First-principles data

compound & space group & measured & functional & bulk modulus K [GPa] \\
\hline
BaPdIn2Si & I4mm & - & DFT (r2SCAN) & 64 \\
Ti$_{3}$ON & Imm2 & - & DFT (r2SCAN) & 205 \\
TiVAl$_{2}$ & P4/mmm & - & DFT (r2SCAN) & 114 \\
Li$_{5}$Fe$_{3}$Ti$_{2}$O$_{10}$ & P$\bar{1}$ & - & r2SCAN+U & 118 \\
RhAg$_{8}$ & I4/mmm & - & DFT (r2SCAN) & 115 \\
Sn$_{7}$Ge$_{16}$WO$_{48}$ & C2 & - & DFT (r2SCAN) & 74 \\
YMnO3 & P63cm & - & DFT (r2SCAN) & 167 \\
Na$_{4}$Ni$_{5}$O$_{10}$ & P$\bar{1}$ & - & r2SCAN+U & 122 \\
alpha-MoO3 & Pnma & - & r2SCAN+D4 & 54 \\
Hf4SiC2 & Cmcm & - & r2SCAN+rVV10 & 188 \\
YWO$_{4}$ & Cmmm & - & r2SCAN+U & 195 \\
AgAl & P$\bar{6}$m2 & - & DFT (r2SCAN) & 105 \\
Ag8Cu8Zn8Sn7ReSe32 & I-4, no. 82 & - & r2SCAN+rVV10 & 63 \\
Nd3ZnO & Cmcm & - & r2SCAN+rVV10 & 69 \\
K$_{6}$MnTe$_{4}$ & P6$_{3}$mc & - & r2SCAN+rVV10 & 17 \\
Au$_{3}$GaAl$_{2}$ & P2$_{1}$/m & - & DFT (r2SCAN) & 112 \\
Sr$_{2}$AgCd & Amm2 & - & r2SCAN+rVV10 & 29 \\
Pd$_{8}$CuAu$_{2}$ & C2/m & - & DFT (r2SCAN) & 175 \\
MgHg$_{2}$Se$_{2}$S & Cmc2$_{1}$ & - & DFT (r2SCAN) & 52 \\
ScZr & P$\bar{6}$m2 & - & DFT (PBEsol) & 79 \\
K$_{2}$SnSe$_{2}$ & P2$_{1}$/c & - & r2SCAN+rVV10 & 16 \\
Pb & Fm-3m & bulk modulus 44.7 GPa & r2SCAN+rVV10 & 47 \\
Ca$_{6}$Cu$_{2}$Sn$_{7}$ & C2/m & - & DFT (r2SCAN) & 49 \\
CaLaFeTiO$_{6}$ & Pc & - & DFT (r2SCAN) & 183 \\